First-principles data

Compound & Space group & System & Method & Remark & Result & experiment \\
\hline
CaCu4In8 & C2/m & neutral Cu-on-In antisite (10-fold site), 26-atom cell, from the pure elements & hybrid DFT (HSE06) & doubtful: it includes the strain energy of another functional's geometry & defect formation energy -0.57 eV & - \\
Sc4Ga2O & - & (100) film, about 8 Å thick (on the ordered crystal's own axes), with Al for the outermost Sc & hybrid DFT (HSE06) & - & average DOS within approximately ±0.2 eV of the Fermi level 0.498 states/eV per atom & - \\
(010)-oriented La$_8$CuSn$_2$ surface & P$\bar{1}$ & film 6.4 angstroms in thickness & SG4 & - & average DOS within approximately ±0.2 eV of the Fermi level 1.010 states/eV per atom & - \\
(110)-oriented Y$_4$RuCu$_3$ surface & P4/mmm & film 7.2 angstroms in thickness & PET-OMat-S (machine-learned potential) & - & specific surface energy 1.09 J/m^2 & - \\
RbNaCuAs & P21/m & - & DFT (r2SCAN) & - & bulk modulus 17 GPa & - \\
Au2CuSn3 & P21/m & Pd substituting for Cu, 1 in 4 & DFT-PBEsol & - & average DOS within approximately ±0.4 eV of the Fermi level 0.354 states/eV per atom & - \\
SrY$_2$Te$_4$ & P2/m & neutral missing Y atom (site 2 of 2), 28-atom supercell, elemental reference states & MACE-MPA-0 (machine-learned potential) & - & defect formation energy 5.41 eV & - \\
Hf$_2$CoGe$_2$ & P4/mbm & - & hybrid DFT (HSE06) & doubtful: it includes the strain energy of another functional's geometry & formation energy from the elements -0.50 eV/atom & - \\
LaTaGe & P4/nmm & (100) surface, 10.1 Å film & DFT (r2SCAN) & - & mean nearest-neighbour distance 2.819 angstrom; slab thickness between the outermost nuclei 8.525 angstrom; minimum interatomic distance 2.633 angstrom & - \\
Sn$_5$Ge$_7$ & P3 & Bi dopant on a Sn site (next to 1 Ge and 3 Sn), 1/15 substitution & vdW-DF2 & doubtful: it includes the strain energy of another functional's geometry & substitution energy E$_{sub}$ 0.37 eV & - \\
Zn$_3$SiGe$_2$P$_6$ & C2 & - & hybrid DFT (HSE06) & - & formation energy from the elements -0.28 eV/atom & - \\
CoNi$_3$ & I4/mmm & - & DFT (r2SCAN) & - & average DOS within approximately ±0.4 eV of the Fermi level 1.018 states/eV per atom; spin polarisation of the electronic states near the Fermi level -74.56 %; largest atomic spin magnetic moment 1.980 μ_B & CoNi3 (alloy, Fm-3m): ordered moment = 1.9 μB (for Co, neutron diffuse scattering) \\
BeHg3Te4 & Amm2 & Au substituting for Hg (site 2 of 2), 1 in 12 & DFT-PBEsol & - & substitution energy E$_{sub}$ 0.52 eV & - \\
(10$\bar{1}$1)-oriented PbMn$_2$Cl$_6$ surface & P$\bar{3}$1m & film 12.4 angstroms in thickness & SOGGA & - & largest atomic spin magnetic moment 4.437 μ_B & - \\
(010)-oriented In$_2$AlNP$_2$ surface & Imm2 & film 5.9 angstroms in thickness & hybrid DFT (HSE06) & - & ionisation energy 4.69 eV & - \\
VMo$_2$NbSe$_8$ & P$\bar{6}$m2 & - & r2SCAN+D3(BJ) & - & largest atomic spin magnetic moment 1.129 μ_B & - \\
Sc3Te2S2 & C2/m & (110) surface, 10.7 Å film & hybrid DFT (HSE06) & - & WF 4.13 eV & - \\
MgCu$_4$Bi & F$\bar{4}$3m & Pt dopant on a Cu site, 1/16 substitution & DFT-PBEsol & - & substitution energy E$_{sub}$ -0.84 eV & - \\
(110)-oriented MgPt$_2$Al surface & P4/mmm & film 4.1 angstroms in thickness & DFT (r2SCAN) & - & specific surface energy 1.63 J/m^2 & - \\
La$_2$OS$_2$ & - & slab model of the (010) surface, ca. 8 Å thick, in the ordered crystal's own setting, outermost S sites occupied by Te & PBEsol+D3(BJ) & - & calculated energy gap 0.57 eV & - \\
Ba2Cu2O3 & C2/m & (100) surface, 12.9 Å film & r2SCAN+D4 & - & conduction band minimum below the vacuum level 1.36 eV & - \\
VSn2 & - & (0001) film, about 7 Å thick & HSE12s & - & calculated energy gap 0.00 eV & - \\
MnSnSb$_2$O$_8$ & Cmmm & - & DFT (r2SCAN) & not the ground state & average DOS within approximately ±0.4 eV of the Fermi level 0.155 states/eV per atom; spin polarisation of the electronic states near the Fermi level 89.32 %; largest atomic spin magnetic moment 4.236 μ_B & - \\
RhNi3Si2 & Pmc21 & - & DFT-PBEsol & - & average DOS within approximately ±0.4 eV of the Fermi level 0.321 states/eV per atom; G$_H$ 76.97 GPa; VRH Young's modulus 207.6 GPa; Poisson's ratio (Voigt–Reuss–Hill average) 0.349; isotropic aggregate V$_P$ 6.377 km s⁻¹; polycrystalline shear wave velocity 3.074 km s⁻¹ & - \\